| Compound | Symmetry | System | Functional | Remark | Result | measured |
|---|---|---|---|---|---|---|
| Ga3TeSeS | - | 2D form, biaxially strained in plane by +1.5% | PBE | - | orientationally averaged effective hole mass (harmonic average) 2.189 m_e | - |
| geikielite (MgTiO3) | R-3 | - | PET-OMat-S (machine-learned potential) | - | volume 10.5 Å^3/atom | volume 10.25 Å³/atom (diffraction) |
| AuBi3 | P4/mmm | external pressure of 3 GPa | SevenNet-0 (machine-learned potential) | - | volume 30.5 Å^3/atom | - |
| ZrSiC2 | Cm | - | PBE | - | computed minimum direct band gap 0.529 eV | - |
| GeS | - | 2D form, uniaxial strain of +2.4% in the sheet plane, transverse to the shortest primitive vector | PET-OMAD-S (machine-learned potential) | - | strain energy 0.836 meV/atom; 2D uniaxial stress σ (positive in tension) 0.233 N/m | - |
| LaScGe | I4/mmm | lattice parameters set to LaScSb values | PBE | doubtful: the average over energy may be far from the value at the Fermi level itself, and can even change the other way | near-Fermi-level density of states (DOS, window half-width ≈ 0.2 eV) 1.419 states/eV per atom | - |
| Ge3SiO8 | P2/m | - | PBEsol | - | lowest Γ-point phonon frequency excluding acoustic modes (imaginary reported as negative) 164.6 cm^-1; average high-frequency dielectric constant 4.125; polarization-averaged long-wavelength refractive index 2.031 | - |
| Li3Hf2Ir3B | R3m | - | PET-OMat-S (machine-learned potential) | - | compression modulus 147 GPa | - |
| NaAgO2 | C2/m | applied [010]–[100] shear of +3% | PBEsol | - | computed bandgap 0.66 eV | - |
| TiSi | Cmmm | - | r2SCAN+rVV10 | - | computed bandgap 0.00 eV | TiSi (Pnma): band gap 0 eV (metallic, no gap) |
| rock-salt SnSe | Fm-3m | - | r2SCAN | - | compression modulus 54 GPa | SnSe (GeS-type orthorhombic (Phase I), Pnma): bulk modulus 39.8 GPa (powder, 300 K, EOS fit to synchrotron XRD P-V data) |
| Zn6SeTe5 | P3m1 | uniaxial [1-100] strain of -1% | PBEsol | - | mean transverse normal strain 0.285 % | - |